Relaxed structures from a DFT study of K on Ti's site in PbTiO3 (P4mm)

They can include metastable forms and reference structures, such as a clean host or a free molecule. Learned potentials proposed many of the starting structures, and made any amorphous part.

A periodic cell (KO36Pb12Ti11, charge -3), relaxed in r2SCAN with forces of up to 0.30 eV/Å left:
60
Lattice="7.6846 -3.8423 4.4826 3.8423 7.6846 -4.4826 -3.8423 7.6846 4.4826" pbc="T T T"
O 3.834 5.701 -2.878
Ti 5.767 5.745 -2.423
O 1.976 1.963 -0.68
O 1.942 5.896 -0.735
O 5.781 5.875 -0.644
O 2.023 9.575 -0.634
Pb 0.027 0.046 0.05
Pb 7.681 3.852 0.034
Pb -0.016 11.557 0.041
Pb 0.043 3.826 0.065
Pb 3.795 3.821 0.089
Pb 0.015 7.642 0.076
Pb 3.897 11.479 0.143
Pb 3.912 7.715 0.159
Pb 7.604 7.721 0.154
O 5.816 9.583 0.225
O 1.914 -0.229 1.401
O -0.251 1.937 1.372
O 1.929 4.109 1.41
O 4.065 1.942 1.466
O 7.676 1.904 1.622
O 9.544 3.85 1.578
O 1.924 7.696 1.645
O 0.002 9.59 1.619
O 1.925 11.489 1.642
O 5.789 -0.005 1.665
O 5.814 3.87 1.687
O 0.005 5.815 1.662
O 3.881 5.814 1.716
O 7.647 5.783 1.691
O 3.799 9.579 1.833
O 5.787 7.627 1.924
Ti 9.613 1.95 1.995
Ti 5.778 1.935 2.119
Ti 1.935 5.79 2.139
Ti 9.574 5.772 2.07
Ti 1.908 9.606 2.126
Ti 5.771 9.606 2.148
Ti 5.754 5.725 2.23
K 1.88 1.936 2.387
O 5.587 -1.805 3.9
O 5.698 1.954 3.904
O -1.793 5.582 3.921
O 1.926 5.638 3.911
O 1.938 9.608 3.875
O 5.744 5.667 3.999
O 5.708 9.563 4.026
Pb 3.862 7.722 4.552
Pb -0.038 7.751 4.58
Pb 3.78 3.76 4.699
O 5.722 0.034 6.14
O 0.02 5.705 6.124
O 5.739 7.667 6.109
O 5.766 3.823 6.202
O 3.828 5.735 6.207
O 3.897 1.945 6.435
O 1.915 3.881 6.403
Ti 5.764 5.754 6.532
Ti 1.885 5.808 6.639
Ti 5.809 1.883 6.66

A periodic cell (KO36Pb12Ti11, charge -1), relaxed in r2SCAN with forces of up to 0.13 eV/Å left:
60
Lattice="7.6846 -3.8423 4.4826 3.8423 7.6846 -4.4826 -3.8423 7.6846 4.4826" pbc="T T T"
O 3.861 5.762 -2.877
Ti 5.821 5.853 -2.563
O 6.086 6.224 -0.779
O 2.037 2.07 -0.717
O 1.983 5.887 -0.733
O 1.955 9.539 -0.599
Pb 3.773 3.78 0.008
Pb 0.072 3.854 0.022
Pb -0.003 11.556 0.049
Pb 7.585 3.791 0.061
Pb 3.859 7.629 0.099
Pb 0.022 7.662 0.117
Pb 3.874 11.556 0.085
O 6.321 9.154 0.197
Pb 7.655 7.554 0.255
O 1.917 -0.16 1.204
O 4.059 1.923 1.335
O -0.329 2.046 1.397
O 2 4.09 1.373
O 5.785 -0.023 1.55
O 9.518 3.865 1.587
O 7.59 5.756 1.62
O 1.904 7.667 1.585
O 3.897 9.492 1.628
O 0.048 9.614 1.603
O 2.03 11.525 1.643
O 7.642 1.891 1.691
O -0.025 5.7 1.664
O 3.916 5.875 1.701
O 5.785 3.83 1.854
Ti 9.589 1.944 1.999
Ti 1.981 9.625 2.015
Ti 5.702 1.87 2.135
Ti 9.524 5.723 2.108
Ti 1.939 5.773 2.111
O 5.896 7.614 2.151
Ti 5.796 9.56 2.211
Ti 5.709 5.708 2.336
K 1.864 1.921 2.423
O 5.316 -1.579 3.814
O 2.065 9.594 3.766
O 5.353 1.613 3.896
O 1.979 5.624 3.877
O -1.74 5.514 3.954
O 5.611 9.643 4.023
O 5.712 5.638 4.108
Pb -0.008 7.798 4.389
Pb 7.637 -3.763 4.481
Pb 3.837 7.741 4.51
Pb 3.812 3.733 4.756
O 0.037 5.77 5.935
O 5.753 7.693 6.086
O 5.471 0.041 6.163
O 5.844 3.823 6.226
O 1.834 3.852 6.264
O 3.807 5.71 6.301
Ti 1.851 5.828 6.546
Ti 5.761 5.782 6.493
Ti 5.769 1.896 6.706
O 3.888 2.166 6.709

A periodic cell (KO36Pb12Ti11, charge -2, atomic moments summing to 0.9 μB), relaxed in r2SCAN with forces of up to 0.24 eV/Å left:
60
Lattice="7.6846 -3.8423 4.4826 3.8423 7.6846 -4.4826 -3.8423 7.6846 4.4826" pbc="T T T"
O 3.842 5.713 -2.914
Ti 5.781 5.788 -2.517
O 2.023 2.037 -0.7
O 2.001 5.891 -0.744
O 5.888 6.013 -0.725
O 1.985 9.568 -0.64
Pb 0.061 3.846 0.048
Pb 7.63 3.828 0.032
Pb -0.004 11.538 0.02
Pb 3.797 3.782 0.07
Pb 3.832 7.642 0.096
Pb -0.006 7.651 0.089
Pb 3.873 11.545 0.086
Pb 7.587 7.603 0.184
O 6.125 9.377 0.21
O 1.898 -0.206 1.28
O 4.062 1.92 1.427
O -0.296 2.001 1.363
O 1.975 4.099 1.401
O 5.798 -0.012 1.643
O 9.543 3.856 1.57
O -0.003 5.752 1.647
O 1.909 7.679 1.593
O 0.033 9.616 1.593
O 1.991 11.499 1.614
O 7.662 1.907 1.666
O 5.782 3.86 1.738
O 7.61 5.751 1.654
O 3.895 5.867 1.7
O 3.857 9.521 1.696
Ti 9.61 1.946 1.985
O 5.861 7.627 2.038
Ti 1.949 9.606 2.049
Ti 5.751 1.917 2.145
Ti 1.932 5.783 2.123
Ti 9.541 5.752 2.065
Ti 5.768 9.577 2.194
Ti 5.726 5.721 2.28
K 1.85 1.918 2.387
O 2.007 9.596 3.8
O 5.465 -1.778 3.85
O 5.592 1.886 3.931
O -1.728 5.516 3.921
O 1.942 5.663 3.895
O 5.737 5.646 4.047
O 5.649 9.62 4.029
Pb 7.655 -3.774 4.489
Pb 3.828 7.724 4.549
Pb -0.025 7.775 4.502
Pb 3.808 3.733 4.712
O 0.022 5.744 6.016
O 5.584 0.042 6.117
O 5.739 7.682 6.083
O 5.834 3.833 6.217
O 1.854 3.855 6.296
O 3.825 5.715 6.261
Ti 5.769 5.773 6.516
O 3.896 2.104 6.628
Ti 1.872 5.8 6.582
Ti 5.781 1.886 6.667

A periodic cell (KO69Pb23Ti22, charge -3), relaxed in r2SCAN:
115
Lattice="-11.5269 3.8423 0 0 -11.5269 4.4826 -3.8423 7.6846 8.9651" pbc="T T T"
Pb -11.487 3.883 0.135
O -9.606 3.574 1.482
O -9.605 -0.023 1.613
O -3.836 -1.969 1.685
O -5.737 -0.008 1.684
O -1.962 -0.047 1.734
O -11.548 1.836 1.748
O -7.65 1.852 1.727
O -3.861 1.888 1.685
Ti -9.617 -1.906 2.09
Ti -5.755 -1.915 2.085
Ti -1.907 -1.925 2.162
Ti -9.598 1.868 2.153
Ti -5.771 1.933 2.164
Ti -1.97 1.911 2.16
O -9.596 -5.762 3.836
O -5.639 -5.765 3.822
O -9.611 -1.788 3.831
O -1.964 -5.741 3.886
O -5.741 -1.894 3.851
O -1.925 -1.918 3.928
O -5.762 1.912 3.931
O -1.852 1.898 3.944
O -9.596 1.972 3.939
Pb -3.841 -7.679 4.6
Pb -7.719 -7.633 4.617
Pb -11.503 -3.877 4.6
Pb -7.715 -3.879 4.591
Pb -3.856 -3.837 4.588
Pb -11.546 0.006 4.599
Pb -7.681 -0.006 4.584
Pb -3.835 -0.021 4.591
Pb -3.859 3.815 4.592
Pb -11.487 3.879 4.706
Pb -7.765 3.877 4.705
O -9.592 5.727 4.727
O -11.796 -5.757 5.946
O -9.607 -3.576 5.929
O -7.415 -5.748 5.952
O -9.617 0.016 6.144
O -13.452 7.655 6.14
O -5.698 -7.701 6.241
O -1.988 -7.654 6.231
O -3.825 -5.721 6.164
O -5.708 -3.792 6.209
O -1.952 -3.825 6.187
O -11.567 -1.853 6.199
O -3.839 -1.878 6.177
O -7.653 -1.844 6.208
O -5.734 0.008 6.162
O -11.536 1.915 6.22
O -7.692 1.899 6.213
O -3.854 1.928 6.163
O -13.452 3.843 6.206
O -5.759 3.833 6.194
O -9.607 3.77 6.412
O -11.586 5.753 6.401
O -7.631 5.753 6.413
O -9.612 7.723 6.394
Ti -9.61 -1.886 6.628
Ti -1.94 -1.936 6.649
Ti -5.771 1.901 6.625
Ti -5.716 -5.756 6.651
Ti -1.918 -5.773 6.658
Ti -5.772 -1.922 6.653
Ti -9.617 1.884 6.698
Ti -5.742 5.745 6.687
Ti -13.486 5.751 6.68
Ti -9.613 5.756 6.653
K -9.61 -5.756 6.884
O -13.467 9.49 8.316
O -5.832 -5.76 8.434
O -9.62 -2.005 8.407
O -13.45 -1.928 8.423
O -5.762 -1.927 8.416
O -13.481 1.89 8.408
O -5.748 1.881 8.379
O -5.697 5.729 8.447
O -13.533 5.757 8.442
O -9.617 1.82 8.46
O -9.605 5.737 8.527
Pb -7.7 3.888 9.05
Pb -11.482 7.685 9.049
Pb -3.878 -3.86 9.081
Pb -11.53 -0.035 9.078
Pb -7.684 -0.031 9.056
Pb -3.856 -0.001 9.081
Pb -11.487 3.884 9.054
Pb -3.855 3.86 9.068
Pb -7.693 7.66 9.075
Pb -11.48 -3.919 9.172
Pb -7.752 -3.933 9.175
O -3.842 -5.788 10.63
O -7.706 -1.936 10.624
O -3.853 -1.936 10.648
O -13.457 -0.019 10.641
O -9.603 -0.02 10.634
O -5.779 -0.01 10.633
O -11.525 1.897 10.634
O -7.679 1.892 10.587
O -3.868 1.908 10.65
O -13.455 3.837 10.636
O -9.61 3.823 10.623
O -11.532 5.754 10.63
O -5.762 -3.867 10.668
O -11.517 -1.935 10.659
O -5.793 3.818 10.658
Ti -13.44 1.917 11.049
Ti -9.583 1.911 11.045
Ti -13.45 -1.949 11.063
Ti -5.788 -1.928 11.072
Ti -5.782 1.928 11.093
Ti -9.603 -1.902 11.161
O -5.885 -1.921 12.808
O -9.575 -1.866 12.92

A periodic cell (KO69Pb23Ti22, charge -1), relaxed in r2SCAN:
115
Lattice="-11.5269 3.8423 0 0 -11.5269 4.4826 -3.8423 7.6846 8.9651" pbc="T T T"
O -9.597 3.63 1.381
O -7.662 1.902 1.555
O -3.858 -1.951 1.695
O -9.578 0.024 1.685
O -3.914 1.927 1.741
O -5.776 0.028 1.778
O -1.994 -0.02 1.755
O -11.511 1.886 1.89
Ti -9.61 -1.866 2.138
Ti -5.771 -1.894 2.128
Ti -9.558 1.977 2.121
Ti -5.846 1.979 2.088
Ti -1.908 -1.893 2.17
Ti -2.009 1.913 2.191
O -9.634 -5.717 3.823
O -5.625 -5.73 3.81
O -1.97 -5.705 3.897
O -5.746 -1.913 3.893
O -1.992 -1.855 3.947
O -9.61 -1.778 3.881
O -9.26 2.286 3.902
O -6.101 2.26 3.878
O -1.903 1.879 3.974
Pb -3.836 -7.688 4.547
Pb -7.759 -7.608 4.463
Pb -11.519 -7.563 4.597
Pb -11.515 -3.875 4.634
Pb -7.772 -3.86 4.583
Pb -3.908 -3.875 4.597
Pb -3.831 -0.08 4.586
Pb -11.596 -0.041 4.617
Pb -7.704 -0.024 4.606
Pb -3.871 3.85 4.558
Pb -11.538 3.816 4.678
O -9.009 5.231 4.704
Pb -7.617 3.694 4.79
O -7.486 -5.769 5.854
O -5.746 -7.708 6.032
O -11.825 -5.736 5.986
O -9.617 -3.567 5.973
O -9.627 0.054 6.117
O -3.869 5.659 6.133
O -13.407 7.657 6.077
O -2.016 -7.647 6.232
O -3.879 -5.734 6.205
O -1.963 -3.817 6.19
O -3.87 -1.874 6.184
O -11.595 -1.831 6.188
O -7.667 -1.806 6.239
O -5.753 0.043 6.203
O -7.702 1.946 6.208
O -11.542 1.953 6.216
O -3.879 2.012 6.18
O -13.492 3.843 6.155
O -5.909 3.866 6.208
O -11.507 5.705 6.19
O -5.769 -3.83 6.299
Ti -5.823 -5.827 6.592
Ti -9.623 -1.858 6.631
Ti -1.967 -1.944 6.644
Ti -13.442 5.766 6.577
Ti -1.967 -5.783 6.656
Ti -5.794 -1.952 6.679
Ti -5.727 1.878 6.696
O -9.602 3.767 6.668
Ti -9.565 5.719 6.697
O -7.606 5.942 6.688
Ti -9.652 1.902 6.772
Ti -5.744 5.789 6.783
K -9.646 -5.744 6.973
O -13.446 5.791 8.335
O -13.501 9.464 8.298
O -6.118 -6.109 8.363
O -13.45 -1.965 8.427
O -9.65 -1.926 8.412
O -5.749 -1.926 8.439
O -13.512 1.892 8.404
O -5.726 1.894 8.442
O -9.633 1.734 8.527
O -5.589 5.749 8.538
O -9.678 5.836 8.499
Pb -11.526 7.677 9.013
Pb -11.559 -3.8 9.09
Pb -3.839 -3.819 9.082
Pb -11.514 -0.029 9.087
Pb -7.688 -0.05 9.065
Pb -3.841 0.027 9.085
Pb -11.503 3.908 9.07
Pb -7.689 3.891 9.095
Pb -3.812 3.9 9.115
Pb -7.727 7.676 9.081
Pb -7.669 -3.986 9.173
O -9.64 -3.891 10.623
O -5.689 -3.882 10.635
O -11.533 -1.957 10.625
O -7.686 -1.995 10.601
O -3.85 -1.923 10.609
O -7.67 1.913 10.597
O -9.623 3.838 10.607
O -13.45 3.867 10.64
O -13.501 -0.022 10.653
O -9.583 -0.05 10.676
O -5.779 -0.003 10.662
O -11.536 1.881 10.662
O -3.846 1.924 10.676
O -5.777 3.847 10.684
O -11.538 5.765 10.653
Ti -13.485 -1.94 11.046
Ti -9.581 1.916 11.03
Ti -13.447 1.958 11.037
Ti -9.595 -1.962 11.073
Ti -5.782 -1.916 11.055
Ti -5.771 1.947 11.097
O -9.553 -2.01 12.828
O -5.888 -1.94 12.793

A periodic cell (KO69Pb23Ti22, charge -2, atomic moments summing to 0.9 μB), relaxed in r2SCAN:
115
Lattice="-11.5269 3.8423 0 0 -11.5269 4.4826 -3.8423 7.6846 8.9651" pbc="T T T"
Pb -11.482 3.913 0.127
O -9.609 3.588 1.473
O -9.603 -0.006 1.604
O -3.836 -1.95 1.684
O -5.739 0.005 1.678
O -1.961 -0.029 1.725
O -7.652 1.868 1.732
O -3.858 1.899 1.677
O -11.547 1.843 1.753
Ti -9.62 -1.895 2.084
Ti -5.755 -1.905 2.085
Ti -1.906 -1.91 2.158
Ti -9.604 1.88 2.155
Ti -5.772 1.94 2.163
Ti -1.969 1.919 2.158
O -9.605 -5.771 3.824
O -5.626 -5.754 3.816
O -9.616 -1.765 3.825
O -1.977 -5.723 3.872
O -5.742 -1.883 3.854
O -1.929 -1.915 3.925
O -5.749 1.907 3.931
O -1.849 1.907 3.943
O -9.603 1.982 3.942
Pb -3.845 -7.668 4.606
Pb -7.728 -7.625 4.617
Pb -11.507 -3.861 4.598
Pb -7.7 -3.864 4.589
Pb -3.847 -3.828 4.593
Pb -11.548 0.014 4.602
Pb -7.678 0.015 4.592
Pb -3.838 -0.017 4.595
Pb -3.874 3.822 4.595
Pb -11.493 3.895 4.71
Pb -7.781 3.911 4.707
O -9.588 5.705 4.72
O -11.795 -5.737 5.94
O -7.416 -5.744 5.934
O -9.601 -3.566 5.894
O -9.631 0.022 6.134
O -13.446 7.663 6.134
O -5.692 -7.691 6.238
O -1.994 -7.643 6.226
O -3.824 -5.701 6.177
O -5.72 -3.787 6.197
O -1.942 -3.816 6.195
O -11.569 -1.857 6.189
O -3.838 -1.878 6.19
O -7.656 -1.83 6.201
O -5.727 0.013 6.167
O -11.538 1.93 6.217
O -7.692 1.89 6.229
O -3.854 1.939 6.166
O -5.761 3.839 6.206
O -13.456 3.851 6.204
O -9.598 3.777 6.425
O -11.582 5.757 6.405
O -7.631 5.767 6.407
O -9.615 7.729 6.388
Ti -5.721 -5.749 6.647
Ti -9.609 -1.879 6.613
Ti -5.776 1.913 6.633
Ti -1.917 -5.767 6.665
Ti -5.77 -1.913 6.654
Ti -1.936 -1.925 6.654
Ti -9.617 1.896 6.697
Ti -13.491 5.762 6.675
Ti -9.63 5.774 6.652
Ti -5.746 5.757 6.686
K -9.608 -5.732 6.877
O -13.476 9.501 8.311
O -5.854 -5.751 8.43
O -9.626 -2.01 8.393
O -13.432 -1.939 8.433
O -5.772 -1.928 8.421
O -13.467 1.907 8.416
O -5.748 1.892 8.388
O -5.695 5.744 8.45
O -13.538 5.767 8.438
O -9.628 1.821 8.461
O -9.602 5.745 8.529
Pb -7.706 3.909 9.046
Pb -3.882 -3.846 9.086
Pb -11.524 -0.025 9.077
Pb -7.691 -0.02 9.054
Pb -3.858 0.015 9.081
Pb -11.487 3.897 9.059
Pb -3.854 3.878 9.07
Pb -11.489 7.697 9.059
Pb -7.696 7.673 9.075
Pb -11.494 -3.885 9.159
Pb -7.744 -3.918 9.184
O -3.846 -5.782 10.625
O -7.708 -1.933 10.624
O -3.856 -1.925 10.638
O -13.459 -0.012 10.626
O -9.601 -0.012 10.63
O -5.783 0.001 10.624
O -11.524 1.907 10.636
O -7.679 1.907 10.571
O -3.868 1.924 10.649
O -9.613 3.837 10.62
O -5.797 3.837 10.642
O -13.455 3.851 10.636
O -11.532 5.771 10.626
O -5.762 -3.855 10.657
O -11.518 -1.93 10.659
Ti -13.439 1.927 11.035
Ti -9.579 1.923 11.037
Ti -13.455 -1.94 11.055
Ti -5.789 -1.913 11.066
Ti -5.782 1.947 11.079
Ti -9.607 -1.893 11.16
O -5.88 -1.909 12.804
O -9.575 -1.858 12.92

A periodic cell (KO36Pb12Ti11, charge -1), relaxed in r2SCAN with forces of up to 0.36 eV/Å left:
60
Lattice="7.6846 -3.8423 4.4826 3.8423 7.6846 -4.4826 -3.8423 7.6846 4.4826" pbc="T T T"
O 3.791 5.708 -2.785
Ti 5.685 5.761 -2.304
O 1.916 1.903 -0.652
O 1.927 5.826 -0.594
O 1.954 9.616 -0.551
O 5.729 5.748 -0.522
Pb 0.046 0.081 0.14
Pb 7.595 3.801 0.109
Pb 3.696 3.886 0.143
Pb 7.717 7.522 0.101
Pb -0.031 7.643 0.08
Pb -0.053 11.536 0.077
Pb 3.657 11.662 0.103
Pb 0.079 3.756 0.155
Pb 3.703 7.55 0.179
O 3.934 1.918 1.386
O -0.271 1.901 1.502
O 1.881 -0.176 1.597
O 3.864 9.616 1.6
O 1.902 11.534 1.611
O 7.674 1.893 1.684
O 9.515 3.812 1.704
O 1.913 4.03 1.665
O 7.622 5.74 1.702
O 3.828 5.811 1.727
O 1.935 7.692 1.671
O 5.748 7.711 1.697
O -0.007 9.618 1.674
O 5.732 0.01 1.751
O 5.744 3.829 1.808
O -0.028 5.836 1.806
Ti 9.579 1.931 2.115
Ti 1.909 9.616 2.067
Ti 9.543 5.732 2.155
Ti 1.845 5.78 2.238
Ti 5.727 5.771 2.166
Ti 5.734 9.617 2.188
Ti 5.806 1.907 2.288
O 3.958 1.874 2.849
K 1.598 1.908 2.96
O 5.598 -1.95 3.835
O -1.989 5.703 3.79
O 1.981 9.626 3.811
O 5.726 5.799 3.933
O 5.73 9.612 3.945
O 1.9 5.797 4.022
O 6.098 1.909 4.082
Pb 3.853 3.975 4.605
Pb -0.183 7.66 4.566
Pb 3.739 7.722 4.602
O 3.766 1.945 6.052
O 1.888 3.818 6.121
O 5.713 3.869 6.11
O -0.057 5.716 6.128
O 5.67 0.001 6.156
O 3.803 5.776 6.186
O 5.727 7.688 6.156
Ti 5.702 1.905 6.496
Ti 1.862 5.757 6.566
Ti 5.758 5.787 6.568

A periodic cell (KO69Pb23Ti22, charge -1), relaxed in r2SCAN with forces of up to 0.11 eV/Å left:
115
Lattice="-11.5269 3.8423 0 0 -11.5269 4.4826 -3.8423 7.6846 8.9651" pbc="T T T"
Pb -11.469 3.902 0.172
O -9.601 -0.03 1.602
O -9.604 3.647 1.595
O -3.847 -1.974 1.692
O -1.992 -0.052 1.719
O -5.734 -0.017 1.695
O -11.565 1.846 1.718
O -7.655 1.858 1.702
O -3.879 1.909 1.651
Ti -9.607 -1.906 2.099
Ti -5.757 -1.923 2.137
Ti -9.622 1.882 2.146
Ti -5.768 1.917 2.149
Ti -1.981 1.911 2.149
Ti -1.933 -1.933 2.161
O -9.607 -5.745 3.837
O -5.706 -5.743 3.882
O -1.951 -5.735 3.897
O -5.75 -1.911 3.901
O -1.917 -1.912 3.933
O -9.59 -1.832 3.855
O -9.604 1.883 3.927
O -5.756 1.907 3.923
O -1.906 1.89 3.928
Pb -7.798 -7.741 4.593
Pb -3.863 -7.675 4.589
Pb -3.887 -3.866 4.597
Pb -7.811 -3.782 4.594
Pb -11.534 -0.047 4.583
Pb -7.691 -0.021 4.583
Pb -3.869 -0.015 4.587
Pb -11.659 3.687 4.628
Pb -7.605 3.693 4.608
Pb -3.841 3.837 4.557
Pb -11.46 -3.924 4.658
O -7.578 -5.764 5.866
O -11.779 -5.777 5.986
O -9.601 -3.649 6.09
O -9.618 0.031 6.138
O -9.601 3.851 6.128
O -11.482 5.745 6.122
O -7.713 5.747 6.056
O -5.733 -7.682 6.248
O -1.985 -7.66 6.222
O -3.804 -5.728 6.154
O -1.939 -3.834 6.207
O -11.552 -1.862 6.211
O -7.661 -1.852 6.203
O -3.846 -1.902 6.198
O -5.729 -0.001 6.181
O -11.546 1.928 6.163
O -7.668 1.894 6.201
O -3.817 1.906 6.202
O -13.43 3.818 6.154
O -5.758 3.809 6.151
O -13.412 7.68 6.153
O -5.747 -3.84 6.257
Ti -1.913 -5.78 6.638
Ti -9.603 1.924 6.595
Ti -5.727 1.89 6.64
Ti -13.423 5.751 6.587
Ti -5.776 5.75 6.561
Ti -5.686 -5.767 6.721
Ti -1.956 -1.964 6.656
Ti -9.617 -1.887 6.654
Ti -5.769 -1.931 6.651
Ti -9.595 5.751 6.663
O -7.523 -5.781 7.315
K -9.892 -5.774 7.418
O -13.415 5.75 8.339
O -5.847 5.724 8.312
O -13.45 -1.959 8.418
O -9.618 -1.9 8.434
O -5.776 -1.914 8.417
O -13.443 1.925 8.413
O -9.623 1.907 8.353
O -5.749 1.903 8.394
O -9.577 5.742 8.413
O -13.412 9.534 8.383
O -5.386 -5.776 8.522
Pb -3.84 -3.877 9.065
Pb -11.643 -3.714 9.121
Pb -7.613 -3.729 9.088
Pb -11.507 0.026 9.071
Pb -7.7 0.033 9.064
Pb -3.848 0.014 9.075
Pb -11.52 3.842 9.073
Pb -7.676 3.844 9.071
Pb -3.864 3.859 9.053
Pb -11.507 7.683 9.063
Pb -7.667 7.678 9.066
O -9.599 -3.874 10.621
O -5.776 -3.836 10.628
O -11.531 -1.939 10.629
O -7.691 -1.901 10.628
O -9.621 -0.004 10.647
O -5.771 0.01 10.642
O -11.522 1.926 10.626
O -7.691 1.909 10.632
O -3.849 1.927 10.637
O -9.612 3.837 10.641
O -5.789 3.827 10.636
O -13.44 3.856 10.623
O -11.518 5.762 10.64
O -3.827 -5.783 10.73
O -3.849 -1.902 10.668
O -13.426 -0.011 10.678
Ti -13.473 -1.91 11.12
Ti -9.599 -1.927 11.078
Ti -5.76 -1.901 11.095
Ti -13.453 1.927 11.059
Ti -9.607 1.928 11.107
Ti -5.769 1.924 11.107
O -9.595 -1.942 12.831
O -5.871 -1.922 12.83

A periodic cell (KO36Pb12Ti11, charge -1), relaxed in r2SCAN with forces of up to 0.12 eV/Å left:
60
Lattice="7.6846 -3.8423 4.4826 3.8423 7.6846 -4.4826 -3.8423 7.6846 4.4826" pbc="T T T"
O 3.857 5.773 -2.902
Ti 5.829 5.847 -2.611
O 1.98 5.828 -0.752
O 6.111 6.213 -0.834
O 2.002 2.083 -0.74
O 1.933 9.545 -0.586
Pb 0.103 3.818 0.04
Pb 3.789 3.799 -0.005
Pb 7.595 3.776 0.03
Pb 0.016 11.537 0.031
Pb 7.76 7.52 0.129
Pb 0.03 7.623 0.122
Pb 3.889 7.608 0.073
Pb 3.883 11.521 0.07
O 6.287 8.977 0.239
O 1.928 -0.161 1.161
O 4.068 1.915 1.283
O -0.308 2.009 1.443
O 2.015 4.066 1.388
O 5.777 -0.039 1.513
O 9.477 3.87 1.623
O 7.572 5.83 1.606
O 1.935 7.644 1.577
O 3.908 9.493 1.584
O 0.053 9.574 1.607
O 2.025 11.508 1.628
O 7.646 1.858 1.679
O -0.003 5.693 1.693
O 3.942 5.835 1.651
O 5.809 3.809 1.831
Ti 9.585 1.93 1.978
Ti 1.992 9.61 1.99
Ti 5.712 1.851 2.084
Ti 9.525 5.72 2.119
Ti 1.962 5.758 2.115
Ti 5.805 9.507 2.218
Ti 5.728 5.696 2.341
K 1.913 1.898 2.449
O 5.782 7.608 2.36
O 2.103 9.584 3.742
O 5.358 -1.628 3.77
O 5.328 1.565 3.846
O 2.024 5.619 3.883
O -1.756 5.479 3.959
O 5.587 9.72 4.03
O 5.721 5.534 4.112
Pb -0.001 7.792 4.352
Pb 7.621 -3.769 4.477
Pb 3.865 7.734 4.462
Pb 3.834 3.731 4.76
O 0.044 5.752 5.892
O 5.771 7.676 6.038
O 5.521 0.029 6.123
O 1.855 3.84 6.218
O 5.829 3.789 6.235
O 3.819 5.691 6.245
Ti 1.867 5.801 6.473
Ti 5.771 5.773 6.471
Ti 5.772 1.872 6.712
O 3.881 2.116 6.706

A periodic cell (KO69Pb23Ti22, charge -1), relaxed in r2SCAN with forces of up to 0.15 eV/Å left:
115
Lattice="-11.5269 3.8423 0 0 -11.5269 4.4826 -3.8423 7.6846 8.9651" pbc="T T T"
O -9.592 3.644 1.4
O -7.667 1.898 1.547
O -3.857 -1.95 1.694
O -9.587 0.022 1.683
O -3.915 1.938 1.732
O -5.774 0.03 1.771
O -2 -0.017 1.762
O -11.515 1.896 1.886
Ti -9.613 -1.865 2.136
Ti -5.774 -1.892 2.125
Ti -9.556 1.979 2.118
Ti -5.844 1.979 2.061
Ti -1.911 -1.889 2.18
Ti -2.009 1.914 2.195
O -9.642 -5.713 3.822
O -5.627 -5.721 3.814
O -1.977 -5.709 3.9
O -5.748 -1.908 3.889
O -9.607 -1.778 3.879
O -9.258 2.274 3.897
O -6.094 2.254 3.859
O -1.998 -1.859 3.954
O -1.919 1.89 3.978
Pb -3.829 -7.679 4.546
Pb -7.772 -7.599 4.461
Pb -11.518 -7.56 4.615
Pb -11.515 -3.88 4.639
Pb -3.912 -3.872 4.6
Pb -7.779 -3.847 4.577
Pb -3.834 -0.078 4.592
Pb -11.596 -0.036 4.623
Pb -7.713 -0.021 4.599
Pb -3.86 3.845 4.561
Pb -7.58 3.697 4.741
Pb -11.513 3.814 4.696
O -9.049 5.162 4.734
O -7.493 -5.759 5.844
O -5.758 -7.704 6.018
O -11.817 -5.735 6.009
O -9.624 -3.563 5.972
O -9.615 0.056 6.116
O -13.427 7.663 6.084
O -2.013 -7.645 6.229
O -3.886 -5.743 6.204
O -1.984 -3.818 6.188
O -3.879 -1.861 6.192
O -11.597 -1.819 6.199
O -7.67 -1.814 6.229
O -5.777 0.052 6.208
O -11.55 1.922 6.209
O -7.717 1.994 6.212
O -3.883 1.998 6.184
O -13.482 3.842 6.165
O -5.889 3.868 6.195
O -11.515 5.733 6.184
O -5.768 -3.829 6.301
Ti -5.832 -5.828 6.579
Ti -9.627 -1.854 6.631
Ti -1.97 -1.945 6.644
Ti -13.443 5.763 6.579
Ti -1.972 -5.78 6.655
Ti -5.803 -1.952 6.681
Ti -5.732 1.886 6.697
O -9.701 3.769 6.739
Ti -9.564 5.712 6.705
O -7.616 5.918 6.683
Ti -9.651 1.908 6.78
Ti -5.747 5.786 6.779
K -9.634 -5.725 7.004
O -6.145 -6.133 8.349
O -13.449 5.785 8.339
O -13.517 9.478 8.308
O -13.462 -1.96 8.425
O -9.641 -1.922 8.412
O -5.771 -1.932 8.442
O -13.51 1.888 8.406
O -5.734 1.902 8.444
O -9.629 1.71 8.534
O -5.596 5.75 8.534
O -9.679 5.853 8.51
Pb -11.528 7.67 9.009
Pb -11.57 -3.798 9.111
Pb -3.84 -3.819 9.082
Pb -11.516 -0.029 9.09
Pb -7.695 -0.046 9.07
Pb -3.845 0.034 9.088
Pb -11.497 3.908 9.063
Pb -7.683 3.891 9.098
Pb -3.816 3.904 9.118
Pb -7.724 7.67 9.077
Pb -7.676 -3.948 9.187
O -3.873 -5.853 10.613
O -9.637 -3.888 10.628
O -5.708 -3.882 10.634
O -11.538 -1.958 10.64
O -7.691 -1.994 10.609
O -3.855 -1.927 10.604
O -7.672 1.914 10.6
O -9.622 3.839 10.603
O -13.459 3.866 10.641
O -9.585 -0.053 10.692
O -13.502 -0.02 10.651
O -5.782 -0.005 10.669
O -11.537 1.879 10.665
O -3.851 1.923 10.675
O -5.777 3.849 10.69
O -11.542 5.767 10.655
Ti -9.583 1.917 11.035
Ti -13.45 1.962 11.036
Ti -9.604 -1.96 11.088
Ti -13.492 -1.934 11.055
Ti -5.779 -1.911 11.063
Ti -5.771 1.947 11.101
O -9.559 -2.012 12.85
O -5.882 -1.932 12.8
